DFT results

compound	symmetry	functional	V/N [Å³ per atom]	observed
TiNb3Al8	I4/mmm	r2SCAN meta-GGA	16.0	-
Na8La10N2S17	Cm	r2SCAN meta-GGA	25.0	-
KAl4O2N3	P-4m2	r2SCAN+rVV10	11.4	-
Mg3Mn2Ti5N10	P-1	r2SCAN meta-GGA	9.9	-
Ti6C5F	P-3m1	r2SCAN meta-GGA	10.6	-
Ti2O2(SO4)(OH)2·2H2O	C2/c	r2SCAN meta-GGA	10.9	-
Sr7Mg4Cd13As16	P-3m1	r2SCAN+rVV10	25.0	-
α-Si3N4	-	r2SCAN meta-GGA	10.4	volume 10.49 Å³/atom (diffraction)